Ti₂NbVO₈ (Pmmm)
functional: LDA
density of states within about 0.4 eV of the Fermi level: 0.441 states/eV per atom
spin polarisation near the Fermi level: 53.43 %
largest spin moment on one atom: 0.976 μB

rock-salt LiI
functional: LDA
theoretical smallest direct gap: 4.503 eV
measured: band gap = 6.1 eV (NaCl structure)

In₃Al₂GaP₃As₃ (Cm), -3% [001] uniaxial strain
functional: GLLB-SC
theoretical band gap: 1.96 eV

SnCl2 (P-3m1)
functional: rVV10
shear modulus (Hill average): 8.24 GPa
Young's modulus (Hill average): 21.71 GPa
Poisson's ratio (Hill average): 0.318

KNbO3 (P4mm), +2.25% biaxial strain in the (001) plane, other dimensions held
functional: HSE06@PBE
theoretical band gap: 3.37 eV

ordered Ga₀.₆₂₅Al₀.₃₇₅Se (P3m1), ε_biax = +3% in the (0001) plane
functional: PBE+D3(BJ)
theoretical smallest direct gap: 0.572 eV

TiNbN₂ (P6̄m2), +2% [0001] uniaxial strain
functional: r2SCAN
density of states within about 0.2 eV of the Fermi level: 0.435 states/eV per atom
mean Fermi velocity: 3.657 10⁵ m/s

ordered Sn₀.₁Si₀.₉ (I4̄), using the GeSi₉ cell parameters
functional: PBEsol
lowest optical phonon at the zone centre (negative if imaginary): 117.4 cm⁻¹

CdZnNI (R3m)
functional: PET-OMat-S (machine-learned potential)
formation energy: 0.19 eV per atom

GeSb₂Se₄, sheet, -1% in-plane uniaxial strain perpendicular to the shortest lattice vector
functional: HSEsol
remark: doubtful
electron affinity: 4.76 eV

Al2PAs (R3m), -1.5% uniaxial strain along [1-100], other dimensions held
functional: GW (G0W0@PBE)
theoretical band gap: 1.91 eV

Mn₃Co₂Ni (P4/mmm), ε_biax = -1.6% in the (001) plane
functional: PET-OMat-S (machine-learned potential)
energy relative to the unstrained cell: 4.146 meV/atom
mean in-plane stress, positive in tension: -3.448 GPa

ordered NiGe₀.₅Si₀.₅ (Pmn2₁), -2% [100] uniaxial strain
functional: PET-OMAD-S (machine-learned potential)
energy relative to the unstrained cell: 0.753 meV/atom
uniaxial stress, positive in tension: -0.963 GPa

SnSi2O6 (C2), at 3 GPa
functional: rigid-ion Morse (force field)
volume: 13.3 Å³ per atom

MgZn3O4 (Pm), at 8 GPa
functional: GW (G0W0@PBE)
theoretical band gap: 2.67 eV
measured: MgZn3O4 (alloy, P63mc): band gap = 3.83 eV (film, optical absorption)

Mg7Ta (Fm-3m), +1% uniaxial strain along [001]
functional: MACE-MPA-0 (machine-learned potential)
energy relative to the unstrained cell: 0.185 meV/atom
uniaxial stress, positive in tension: 0.289 GPa

WCu (P4/nmm), biaxially strained by +1.6% in the (100) plane, cell otherwise fixed
functional: PW91
density of states within about 0.2 eV of the Fermi level: 0.558 states/eV per atom
mean Fermi velocity: 3.898 10⁵ m/s

PbSnSSe (Amm2), -2% uniaxial strain along [100]
functional: LDA
hole mass (harmonic mean over directions): 0.125 m_e

GaAl2 (P-3m1), -2.4% biaxial strain in the (0001) plane
functional: PBEsol
theoretical band gap: 0.00 eV

YScIn₂N₄ (Pmmm), +2% [001] uniaxial strain
functional: PBEsol
longest distance from N to its first shell of neighbours: 2.414 Å
mean transverse strain: -0.427 %

LiLa₂FeO₆ (R3̄)
functional: CHGNet 0.3.0 (machine-learned potential)
volume: 11.8 Å³ per atom

Pb3GeSn2 (P3m1)
functional: PBE
density of states within about 0.2 eV of the Fermi level: 0.208 states/eV per atom

GeZn2O3 (Cm)
functional: RPBE
mean electron effective mass: 0.43 electron masses

CrRuAs2 (Pmc21)
functional: MACE-MPA-0 (machine-learned potential)
bulk modulus: 109 GPa

beta-NiZn (Pm-3m)
functional: PBE
theoretical band gap: 0.00 eV

AlN (Fm3̄m), biaxially strained by -4.5% in the (110) plane, cell otherwise fixed
functional: CHGNet 0.3.0 (machine-learned potential)
lowest optical phonon at the zone centre (negative if imaginary): 299.9 cm⁻¹

Ti₂HfCN₂ (I4mm), ε_biax = +1.2% in the (001) plane
functional: PBEsol
density of states within about 0.2 eV of the Fermi level: 0.338 states/eV per atom
energy relative to the unstrained cell: 5.933 meV/atom
mean in-plane stress, positive in tension: 7.719 GPa

LuSc2N3 (Immm), +1.6% uniaxial strain along [001]
functional: r2SCAN
remark: without LO-TO splitting
highest zone-center phonon frequency: 553 cm⁻¹

FeCoB₂ (I4̄m2)
functional: PW91
density of states within about 0.2 eV of the Fermi level: 0.546 states/eV per atom
spin polarisation near the Fermi level: -42.79 %
largest spin moment on one atom: 1.498 μB

CsSrI3 (Pm-3m)
functional: TPSS
volume: 54.8 Å³ per atom

awaruite (Ni₃Fe), ε_biax = -1.2% in the (001) plane
functional: PBEsol
theoretical band gap: 0.00 eV

Ta₂NbVO₁₀ (Pm), biaxially strained by +2% in the (100) plane, cell otherwise fixed
functional: PET-OMat-S (machine-learned potential)
energy relative to the unstrained cell: 14.94 meV/atom
mean in-plane stress, positive in tension: 8.283 GPa